DFT-HSE06 run on ilmenite-type nickel titanate, -0.5% [0001] uniaxial strain (remark: not the ground state) finished: a-axis length = 5.029 Å, c = 13.71 Å, mass density = 5.127 g cm⁻³, mean nearest-neighbour (NN) spacing = 1.896 Å, minimum distance from Ti to its nearest neighbors = 1.858 Å, largest Ti–ligand distance in the first coordination shell = 2.087 Å; vs experimental value: unstrained NiTiO3 (R-3): a = 5.03, c = 13.79 Å, density = 5.097 g/cm³
DFT-r2SCAN run on Ag2VPO6 (C2/m), +1% biaxial strain in the (010) plane finished: a-axis length = 12.46 Å, b = 6.221 Å, c = 6.396 Å, mass density = 5.276 g cm⁻³, mean nearest-neighbour (NN) spacing = 1.713 Å, minimum distance from V to its nearest neighbors = 1.624 Å; vs experimental value: Ag2VPO6 (C2/m): a = 12.431, b = 6.298, c = 6.3 Å (single crystal, single-crystal X-ray diffraction, on the paper's own axes)
DFT-r2SCAN run on Mg4ZnO5 (I4/mmm), at 6 GPa finished: a-axis length = 2.948 Å, c = 20.84 Å, mass density = 4.449 g cm⁻³, mean nearest-neighbour (NN) spacing = 2.073 Å, minimum distance from Zn to its nearest neighbors = 2.084 Å, largest Zn–ligand distance in the first coordination shell = 2.115 Å
DFT-r2SCAN run on GaAl4PSb4 (R3m, No. 160), (0001)-plane biaxial strain: +1% finished: a-axis length = 4.307 Å, c = 52.02 Å, mass density = 4.147 g cm⁻³, mean nearest-neighbour (NN) spacing = 2.587 Å, minimum distance from P to its nearest neighbors = 2.379 Å, largest P–ligand distance in the first coordination shell = 2.567 Å
DFT-r2SCAN run on tetragonal yttrium niobate (I41/a, No. 88), +0.75% [001] uniaxial strain finished: a-axis length = 5.191 Å, c = 11.06 Å, mass density = 5.476 g cm⁻³, mean nearest-neighbour (NN) spacing = 1.950 Å, minimum distance from O to its nearest neighbors = 1.873 Å, largest O–ligand distance in the first coordination shell = 1.873 Å; vs experimental value: unstrained YNbO4 (fergusonite, tetragonal, I41/a): density = 5.7 g/cm³ (natural mineral); unstrained YNbO4 (scheelite, I41/a): a = 5.16, c = 10.91 Å
DFT-r2SCAN run on Pd2GaAl2 (P-3m1) finished: a-axis length = 4.214 Å, c = 5.194 Å, mass density = 6.997 g cm⁻³, mean nearest-neighbour (NN) spacing = 2.528 Å
DFT-r2SCAN run on Al3As2Sb (I-4m2), +1.5% biaxial strain in the (110) plane finished: a-axis length = 4.138 Å, c = 17.77 Å, mass density = 3.848 g cm⁻³, mean nearest-neighbour (NN) spacing = 2.523 Å, minimum distance from Sb to its nearest neighbors = 2.639 Å, largest Sb–ligand distance in the first coordination shell = 2.639 Å
DFT-r2SCAN run on MgPt2Ni (Cmmm, No. 65) finished: a-axis length = 5.588 Å, b = 7.159 Å, c = 2.821 Å, mass density = 13.92 g cm⁻³, mean nearest-neighbour (NN) spacing = 2.673 Å, minimum distance from Mg to its nearest neighbors = 2.673 Å
DFT-HSE06 run on K2Na2SSe (P4mm, No. 99) finished: a-axis length = 4.661 Å, c = 7.585 Å, mass density = 2.370 g cm⁻³, mean nearest-neighbour (NN) spacing = 2.975 Å
DFT-HSE06 run on AlB2N3 (P-4m2, No. 115), 3 GPa finished: a-axis length = 2.690 Å, c = 11.81 Å, mass density = 3.521 g cm⁻³, mean nearest-neighbour (NN) spacing = 1.652 Å, minimum distance from N to its nearest neighbors = 1.600 Å, largest N–ligand distance in the first coordination shell = 1.803 Å
DFT-HSE06 run on BSiPN4 (R3, No. 146) finished: a-axis length = 4.567 Å, c = 13.53 Å, mass density = 2.567 g cm⁻³, mean nearest-neighbour (NN) spacing = 1.491 Å
DFT-r2SCAN run on cubic perovskite CsHgF3 (Pm-3m, No. 221), (111)-plane biaxial strain: -2.4% finished: a-axis length = 4.574 Å, mass density = 6.789 g cm⁻³, mean nearest-neighbour (NN) spacing = 2.464 Å, minimum distance from Cs to its nearest neighbors = 3.173 Å, largest Cs–ligand distance in the first coordination shell = 3.295 Å, strain perpendicular to the (111) plane = 3.205 %; vs experimental value: unstrained CsHgF3 (Pm-3m): a = 4.57 Å